DFT results

crystal, symmetry, case, method, result, measured
D022 TaPd₃, "I4/mmm, No. 139", "Au_Pd defect (site 2 of 2), 1 in 27", r²SCAN, "near-Fermi-level density of states (DOS, window half-width ≈ 0.4 eV) 0.374 states/eV per atom", -
Mo₃P (trimolybdenum phosphide), "C2, No. 5", "As_P defect, 1 in 8", r²SCAN, "near-Fermi-level density of states (DOS, window half-width ≈ 0.4 eV) 0.674 states/eV per atom", -
Au₂Sn₂Sb, "Cmc2₁, No. 36", "Cd_Sn defect (next to 3 Au and 1 Sb), 1 in 12", PBEsol, "near-Fermi-level density of states (DOS, window half-width ≈ 0.4 eV) 0.380 states/eV per atom", -
CaLa₅S₈, "I4̄, No. 82", "Zr_La defect (site 1 of 2), 1 in 10", vdW-DF-cx, "near-Fermi-level density of states (DOS, window half-width ≈ 0.4 eV) 0.319 states/eV per atom", -
Ru₂CoPtAl₄, "Cmmm, No. 65", -, HSE06, "near-Fermi-level density of states (DOS, window half-width ≈ 0.4 eV) 0.240 states/eV per atom; spin polarization near the Fermi level -3.28 %; largest on-site spin moment 1.406 Bohr magnetons", -
Nb3Au2, I4/mmm, -, BEEF-vdW, "near-Fermi-level density of states (DOS, window half-width ≈ 0.4 eV) 0.674 states/eV per atom", -
Hf₆FeSn₂, "P6̄2m, No. 189", -, HSE06, "near-Fermi-level density of states (DOS, window half-width ≈ 0.4 eV) 0.566 states/eV per atom", -
LaSc2O4, I41/amd, "Lu substituting for Sc, 1 in 8", PBEsol, "near-Fermi-level density of states (DOS, window half-width ≈ 0.4 eV) 0.382 states/eV per atom", -
Co₂FeSi, "Pm3̄m, No. 221", -, PBEsol+SOC, "near-Fermi-level density of states (DOS, window half-width ≈ 0.4 eV) 0.879 states/eV per atom; largest on-site spin moment 2.755 Bohr magnetons; magnitude of the largest atomic orbital magnetic moment 0.074 Bohr magnetons", "Co2FeSi (L2_1 full Heusler, Fm-3m): ordered moment 2.6 μB (for Fe, 300 K, XMCD at L2)"
Ba₂TiNbO₆, "Fm3̄m, No. 225", "Baᵢ⁰ defect, 30-atom cell", r2SCAN+rVV10+SOC, "near-Fermi-level density of states (DOS, window half-width ≈ 0.4 eV) 0.240 states/eV per atom", -
ordered Ta₀.₅Nb₀.₅MoC, "P3m1, No. 156", "V_C⁰ defect (next to 3 Mo and 3 Nb), 24-atom cell", BLYP, "near-Fermi-level density of states (DOS, window half-width ≈ 0.4 eV) 0.564 states/eV per atom", -
Zr₇C₃N₄, "C2/m, No. 12", "V_Zr⁰ defect (site 1 of 4), 42-atom cell", r²SCAN, "near-Fermi-level density of states (DOS, window half-width ≈ 0.4 eV) 0.232 states/eV per atom", -
SrCuGa₆, "P4/mmm, No. 123", -, r2SCAN+SOC, "near-Fermi-level density of states (DOS, window half-width ≈ 0.4 eV) 0.238 states/eV per atom", -
Nb8V, I4/mmm, -, LDA, "near-Fermi-level density of states (DOS, window half-width ≈ 0.4 eV) 1.448 states/eV per atom", -
YNi3Zn2, Cmmm, "La substituting for Y, 1 in 6", HSE12s, "near-Fermi-level density of states (DOS, window half-width ≈ 0.4 eV) 0.427 states/eV per atom", -
HfZrMoZn, "P4mm, No. 99", "Ti_Zr defect, 1 in 8", PBEsol, "near-Fermi-level density of states (DOS, window half-width ≈ 0.4 eV) 0.836 states/eV per atom", -